| Crystal | Symmetry | Case | Method | Remark | Result | measured |
|---|---|---|---|---|---|---|
| PbFCl-type ZrOS | - | - | PBE | - | lattice constant a 3.610 Å; lattice constant c 6.392 Å; density 5.552 g/cm³; mean distance to the nearest neighbour 2.383 Å; shortest distance between two atoms 2.199 Å | ZrOS (phase not stated): density = 4.87 g/cm³ |
| SrCd<sub>2</sub>As<sub>2</sub>(10-11) slab | P-3m1, trigonal | 3.4 Å thick | PBEsol | - | electron affinity 3.2 eV | - |
| LaYTa<sub>2</sub>O<sub>8</sub> | P2, monoclinic | Ta<sub>i</sub>[0] defect, 24 atoms/cell | LDA | doubtful: the moment doesn't fit the electron count, so bands are partly filled on this k-mesh | net spin moment of the cell 0.768 μB; largest spin moment on one atom 0.147 μB | - |
| TiVSi<sub>4</sub> | F222, orthorhombic | - | SevenNet-0 (machine-learned potential) | - | shear modulus (Hill average) 59.12 GPa; Young's modulus (Hill average) 158.7 GPa | - |
| InAl2GaSb4 | Pmm2 | - | PBE | - | volume 32 Å³/atom | - |
| VAl | P4/mmm | - | PET-MAD-S 1.6 (machine-learned potential) | - | volume 14 Å³/atom | - |
| PtPdNi<sub>2</sub>(110) slab | Pmmm, orthorhombic | 8.7 Å thick | EAM (force field) | - | surface energy 2.0 J/m2 | - |
| InGaP2 | R3m | Ge substituting for P (next to 1 Ga and 3 In), 6.25% Ge | r2SCAN+D3(BJ) | doubtful: the moment doesn't fit the electron count, so bands are partly filled on this k-mesh | theoretical widest gap near the Fermi level 0.582 eV; theoretical gap between filled and empty levels 0.000 eV | undoped InGaP2 (phase not stated): band gap = 1.8 eV |
| Y<sub>2</sub>In(11-20) slab | P6<sub>3</sub>/mmc, hexagonal | 10.6 Å thick | vdW-DF-C09 | - | work function 3.0 eV | - |
| MnCl<sub>3</sub> | P3<sub>2</sub>12, trigonal | - | LDA | not the ground state | largest spin moment on one atom 3.955 μB | - |
| KBr | R-3m, rhombohedral | Te<sub>Br</sub> defect, -2.4% biaxial strain in the (111) plane, 1/16 doping | PBE | - | theoretical widest gap near the Fermi level 3.064 eV; theoretical gap between filled and empty levels 0.000 eV | undoped KBr (phase not stated): band gap = 7.5 eV (50 K) |
| InGaMgO4 | R3m | (11-20) surface, 6.7 Å film | MACE-MPA-0 (machine-learned potential) | - | surface energy 1.1 J/m2 | - |
| brookite TiO<sub>2</sub> | Pbca, orthorhombic | - | PBEsol | - | lattice constant a 5.123 Å; lattice constant b 9.171 Å; lattice constant c 5.442 Å; density 4.149 g/cm³; mean distance to the nearest neighbour 1.876 Å; shortest distance between two atoms 1.857 Å | a = 5.145, b = 9.184, c = 5.447 Å (diffraction, on the paper's own axes), density = 4.17 g/cm³ (brookite, theoretical density) |
| HfMoN2 | P-6m2 | W substituting for Mo, 1 in 9 | PBEsol | - | lattice constant a 2.972 Å; lattice constant c 5.528 Å; mean distance from the doped site to its 6 nearest neighbours 2.129 Å; change in volume per atom 0.038 % | - |
| PbCdS<sub>2</sub>(10-10) slab | R-3m, rhombohedral | 3.5 Å thick | PBE0@PBE | - | ionization energy 5.1 eV | - |
| AuPt(110) slab | P4/mmm, tetragonal | 7.9 Å thick | AM05 | - | density of states within about 0.2 eV of the Fermi level 1.516 states/eV per atom | - |